{"formula": "NaLiTaNbO6", "sg": "R3", "xc": "PBE", "mean electron mass [electron masses]": 1.29}
{"formula": "WGeSi", "sg": "Cmcm", "case": "(001) surface plane, 4.6 Å thick", "xc": "PBEsol", "work function [eV]": 4.70}
{"formula": "Ag6InSn", "sg": "Pmm2", "xc": "r²SCAN+D3(BJ)-ATM", "density of states within about 0.4 eV of the Fermi level [states/eV per atom]": 0.284}
{"formula": "ordered Mg0.5Zn0.5O", "sg": "C2/m", "case": "P_O defect (next to 3 Mg and 3 Zn), sublattice concentration 1/16", "xc": "PBEsol", "lattice constant a [Å]": 10.17, "lattice constant b [Å]": 3.053, "lattice constant c [Å]": 5.300, "mean distance from the doped site to its 6 nearest neighbours [Å]": 2.346, "change in volume per atom [%]": 5.976}
{"formula": "Ga2AlP2Sb", "sg": "P3m1", "case": "V_Sb (q = 0) defect, 24-atom simulation cell, with respect to the elemental phases", "xc": "PBEsol", "remark": "doubtful", "defect formation energy [eV]": 1.87}
{"formula": "PtNi3", "case": "(111)-cut slab, t ≈ 8 Å, outermost Pt atoms replaced with Fe", "xc": "PBE", "net moment [μB per atom]": 0.92}
{"formula": "MoCSi", "sg": "I4mm", "xc": "r²SCAN+SOC", "density of states within about 0.4 eV of the Fermi level [states/eV per atom]": 0.557}
{"formula": "In6SbAs2P3", "sg": "P31m", "case": "(10-10) surface plane, 6.5 Å thick", "xc": "r2SCAN", "ionization potential [eV]": 5.38}
{"formula": "Re2MoO9", "sg": "Cmmm", "case": "Mo_Re (q = 0) defect, 24-atom simulation cell, with respect to the elemental phases", "xc": "PBE", "remark": "doubtful", "defect formation energy [eV]": -1.65}
{"formula": "alpha-quartz SiO2", "sg": "P3121", "case": "(0001) surface plane, 7.3 Å thick", "xc": "HSEsol", "theoretical band gap [eV]": 5.22, "observed": "bulk SiO2 (α-quartz, P3121): band gap 8.9 eV"}
{"formula": "PtTe", "sg": "R-3m", "case": "2D slab, layer number N = 1", "xc": "rev-vdW-DF2", "mean distance to the nearest neighbour [Å]": 2.616, "height between the outermost atoms [Å]": 4.079, "lattice constant a [Å]": 3.941}
{"formula": "Au3Mg2", "sg": "P-3m1", "case": "V_Mg (q = 0) defect, Mg-rich limit, 30-atom supercell", "xc": "PBE+D3(BJ)", "remark": "doubtful: it includes the strain energy of another functional's geometry", "defect formation energy [eV]": 2.24}
{"formula": "sinoite (Si2N2O)", "case": "(010) surface plane, 8.2 Å thick", "xc": "HSE06@PBE", "theoretical band gap [eV]": 4.50}
{"formula": "LaC2", "case": "(001)-cut slab, roughly 13 angstroms thick", "xc": "PBEsol", "lattice constant a [Å]": 3.892, "mean distance to the nearest neighbour [Å]": 1.709, "height between the outermost atoms [Å]": 11.01}
{"formula": "ordered FeSe0.5Te0.5", "sg": "P-6m2", "xc": "SevenNet-l3i5 (machine-learned potential)", "energy of formation [eV per atom]": -0.06}
{"formula": "LuCoMnSi2", "sg": "I-4m2", "case": "(100) surface plane, 5.8 Å thick", "xc": "PBE", "density of states within about 0.2 eV of the Fermi level [states/eV per atom]": 0.832, "spin polarisation near the Fermi level [%]": -6.75, "largest spin moment on one atom [μB]": 2.875}
{"formula": "ordered Ge0.5Si2.5N4", "sg": "R-3m", "case": "Ge_Si (q = 0) defect (6-fold site), 28-atom simulation cell, with respect to the elemental phases", "xc": "TPSS", "remark": "doubtful: it includes the strain energy of another functional's geometry", "defect formation energy [eV]": 2.97}
{"formula": "TiP-type ZrAs", "sg": "P63/mmc", "case": "P_As defect (site 1 of 2), sublattice concentration 1/16", "xc": "r2SCAN", "substitution energy [eV]": -0.69}
{"formula": "NaH", "sg": "Fm-3m", "case": "(001) surface, 7.2 Å film", "xc": "WC", "remark": "doubtful: it includes the strain energy of another functional's geometry", "surface energy [J/m²]": 0.22}
{"formula": "TiSnS4", "sg": "P-3m1", "case": "neutral S vacancy (next to 3 Ti), under -1.2% of biaxial strain in the (0001) plane, 24-atom cell", "xc": "PBE+D3(BJ)", "remark": "doubtful: the moment doesn't fit the electron count, so bands are partly filled on this k-mesh", "net spin moment of the cell [μB]": 1.877, "largest spin moment on one atom [μB]": 0.472}
{"formula": "ordered Hf0.5Zr0.5O2", "sg": "P21/m", "case": "(010) surface plane, 7.2 Å thick", "xc": "PBE", "ionization potential [eV]": 5.95}
{"formula": "TiNbCN", "sg": "P-6m2", "case": "Mn_Ti defect (next to 5 N), 11.1% Mn substitution", "xc": "HSE06", "net spin moment of the cell [μB]": 3.126, "largest spin moment on one atom [μB]": 3.803}
{"formula": "reidite (ZrSiO4)", "sg": "I41/a", "xc": "HSE06@PBE", "theoretical smallest direct gap [eV]": 6.476}
{"formula": "C", "sg": "R-3m", "case": "2D slab, 4-layer slab", "xc": "PBEsol", "work function [eV]": 4.36, "observed": "C (graphene, P63/mmc): work function 4.34 eV (monolayer, film)"}
{"formula": "trigonal Se", "case": "Cl_Se defect, sublattice concentration 1/27", "xc": "PET-OMat-S (machine-learned potential)", "remark": "doubtful: it includes the strain energy of another functional's geometry", "substitution energy [eV]": 0.04}
{"formula": "MgCdZn2O4", "sg": "P3m1", "case": "O_i (q = 0) defect, 32-atom simulation cell, with respect to the elemental phases", "xc": "PBEsol", "defect formation energy [eV]": 1.43}
{"formula": "PtSSe", "case": "neutral Pt-on-S antisite in a sheet, 36-atom cell", "xc": "PBE", "theoretical widest gap near the Fermi level [eV]": 1.449, "theoretical gap between filled and empty levels [eV]": 1.449}
{"formula": "monoclinic Ga2S3", "sg": "Cc", "xc": "PBE+D4", "theoretical band gap [eV]": 1.64, "observed": "band gap 3.2 eV"}
{"formula": "TiAl2", "sg": "Cmmm", "case": "(010) surface, 18.1 Å film", "xc": "LDA", "work function [eV]": 4.16}
{"formula": "Ti3Nb2N5", "sg": "C2/m", "case": "S_N defect (site 3 of 3), sublattice concentration 1/15", "xc": "PBEsol", "lattice constant a [Å]": 10.21, "lattice constant b [Å]": 3.049, "lattice constant c [Å]": 7.477, "mean distance from the doped site to its 6 nearest neighbours [Å]": 2.382, "change in volume per atom [%]": 3.653}
{"formula": "HgZn3S2Se2", "sg": "Amm2", "xc": "LDA", "shear modulus (Hill average) [GPa]": 20.24, "Young's modulus (Hill average) [GPa]": 55.59}
{"formula": "CoNiB2", "sg": "Pmn21", "case": "(100) surface, 5.9 Å film", "xc": "PET-OMat-S (machine-learned potential)", "surface energy [J/m²]": 2.71}